Within r²SCAN+D4, Cs5P5Se12 (P-4, No. 81) is found to have an average volume per atom of 34 Å³ per atom. Experiment gives Cs5P5Se12 (P-4) a volume of 33.46 Å³/atom (292 K, diffraction).

RbSn2Br5 (I4/mcm, No. 140) (at the r2SCAN+rVV10 geometry) was studied in HISS, where its calculated band gap equals 3.3 eV. In the lab, it shows a band gap of 3.08 eV (powder, diffuse reflectance).

rock-salt RbBr (Fm-3m) was studied in optB88-vdW, where its unit-cell parameter a equals 6.863 Å. In the lab, RbBr (Fm-3m) shows a = 6.85 Å.

Within r²SCAN+rVV10 with independent particles and HSE06's gap, where absorption reaches 1 per μm, Tl2Te3 (Cc, No. 9) (at the r2SCAN+rVV10 geometry) (remark: by direct transitions alone, 0.48 eV above the indirect gap) is found to have a calculated Eg,opt of 1.21 eV. Experiment gives Tl2Te3 (C2/c) a band gap of 0.7 eV.

Within MACE-MPA-0 (a learned potential that was trained on PBE), at its own relaxed structure and not DFT's, B2 RhGa is found to have an enthalpy of formation of -0.7 eV/atom. Measurements on RhGa (Pm-3m) find a formation enthalpy of -146.4 kJ/mol, or -0.7587 eV/atom (powder, high-temperature direct synthesis calorimetry).

Ba2V4Te3O18 (C2/c, No. 15) (based on the r2SCAN crystal structure) was studied in HISS, where its calculated band gap equals 4.7 eV.

Within r²SCAN0, cadmoselite (CdSe) (at the r2SCAN+rVV10 geometry) is found to have a calculated minimum direct band gap of 2.48 eV. Experimentally, it has a band gap of 1.8 eV (hexagonal).

Cs2Ag2TiS4 (P42/mcm) was studied in r²SCAN+rVV10, where its enthalpy of formation equals -1.2 eV/atom.

PrLuSe3 (Cmcm, No. 63) was studied in AM05, where its average volume per atom equals 26 Å³ per atom. Experimentally, it has a volume of 25.67 Å³/atom (193 K, diffraction).

CoGa2O4 (Imma, No. 74) (based on the r2SCAN crystal structure) was studied in HSE06 hybrid DFT (remark: on the structure from r²SCAN, of the electrons alone, at long wavelengths), where its index of refraction (n) equals 1.97 and its birefringence δ equals 0.0222. When CoGa2O4 (spinel, Fd-3m) is measured, the refractive index is 1.98 (single crystal, at 800 nm, ellipsometry).

Within MS2, Cu2Sb-type Mn2Sb is found to have a site-resolved spin magnetic moment of Mn of 3.67 Bohr magnetons. When it is measured, the ordered moment is 2.13 μB (Cu2Sb type, for Mn, M(I) site).

Bi2CdS4 (C2/m, No. 12) was studied in HSE06+D3, where its average volume per atom equals 23 Å³ per atom.

Ba2In2Se5 (Pbca) was studied in PBE0, where its calculated band gap equals 3.0 eV.

Within r2SCAN meta-GGA, FeBr2 (P-3m1, No. 164) is found to have a net magnetic moment μ of 1.3 Bohr magnetons per atom. As measured, FeBr2 (P-3m1) has a saturation moment per atom of 1.416 μB (in a saturating field, 4.2 K, magnetization above the metamagnetic transition at 3.15 T).

Within AFQMC, GaP (based on the r2SCAN crystal structure) (remark: in a supercell of 8 atoms, carried to the infinite crystal by the RPA) is found to have an average volume per atom of 20 Å³ per atom. Experimentally, it has a volume of 20.24 Å³/atom (diffraction).

Nd3Ga3Ge2O10S3 (P-62c, No. 190) was studied in HSE06 hybrid DFT, where its enthalpy of formation equals -2.2 eV/atom.

La10OSe14 (I41/acd, No. 142) (at the r2SCAN+rVV10 geometry) was studied in PBE0, where its calculated band gap equals 3.0 eV.

NaBH4 (P42/nmc) was studied in SCAN, where its aggregate shear modulus equals 12.1 GPa, its polycrystalline Young's modulus E equals 31.1 GPa and its polycrystalline Poisson's ratio ν equals 0.289.

pyrite-type NiS2 (Pa-3, No. 205) was studied in HSE06+D3 (remark: D3 may have made this false), where its calculated band gap equals 2.2 eV. As measured, it has a band gap of 0.27 eV (vaesite, 300 K, approximate value).

Within PBE0, GdScS3 (Pnma) is found to have a calculated band gap of 3.5 eV. In experiments on it, the band gap is 2.1 eV (optical band gap).

Ba2YGaTe5 (Cmc21, No. 36) was studied in rev-vdW-DF2, where its unit-cell parameter a equals 4.481 Å, its b equals 20.131 Å and its lattice parameter c equals 14.024 Å. Measurements on Ba2YGaTe5 (Cmc21) find a = 4.441, b = 20.035, c = 14.053 Å (153 K, diffraction, on the paper's own axes).

gamma-CuBr was studied in optB88-vdW, where its TO phonon frequency at Γ equals 126 cm-1. Experiment gives it a zone-centre TO phonon of 121 cm⁻¹ (zinc blende, 190 K, Raman).

Within r²SCAN+U+rVV10, harmonic, double perovskite Cs2NaFeCl6 (Fm-3m) (remark: with Born charges and ε∞ in PBEsol+U) is found to have a highest Γ-point phonon frequency including LO-TO splitting of 305 cm-1.

LiYbW2O8 (P2/c, No. 13) was studied in r²SCAN, corrected for spin-orbit coupling, where its enthalpy of formation equals -2.7 eV/atom.